First-principles data

crystal & symmetry & system & lab value & method & remark & result \\
\hline
LaCu$_{2}$P$_{2}$ & P$\bar{3}$m1, no. 164 & (10$\bar{1}$1) facet, film thickness 12.1 Å & - & DFT-LDA & doubtful: it includes the strain energy of another functional's geometry & surface formation energy 0.77 J/m² \\
chalcopyrite CdGeAs$_{2}$ & I$\bar{4}$2d, no. 122 & Cd-site Be, substitution level 1/8 & undoped CdGeAs2 (I-42d): band gap 0.57 eV & HSE06 hybrid DFT & - & computed largest gap near E$_{F}$ 0.644 eV; computed energy separation between the highest filled and lowest empty states 0.644 eV \\
ordered Rb$_{0.5}$K$_{1.5}$CuAs & Pm, no. 6 & neutral Rb vacancy, 32-atom host supercell & - & DFT (PBEsol) & doubtful & total spin moment per cell 0.479 μB; largest single-site spin moment (m$_{max}$) 0.043 μB \\
Heusler ScNi$_{2}$Al & - & (110) facet, film thickness 4.2 Å & - & r2SCAN+rVV10 & - & surface formation energy 1.67 J/m² \\
W$_{2}$Ru$_{3}$Ni & P1, no. 1 & - & - & r2SCAN+rVV10 & - & cell volume per atom 13.8 Å³ per atom \\
SrGaN & P4/nmm & (100) surface, 9.4 Å film & - & r2SCAN meta-GGA & - & computed band gap E$_{g}$ 0.00 eV \\
Pd$_{2}$GeO$_{6}$ & - & O-site As (next to 2 Ge and 1 Pd) in a sheet, substitution level 1/30 & - & r2SCAN meta-GGA & - & ΔE$_{sub}$ 3.48 eV \\
MgZn$_{6}$O$_{7}$ & R3m, no. 160 & neutral Zn vacancy (site 1 of 6), 42-atom host supercell & - & PBE0 & - & total spin moment per cell 2 μB; largest single-site spin moment (m$_{max}$) 0.551 μB \\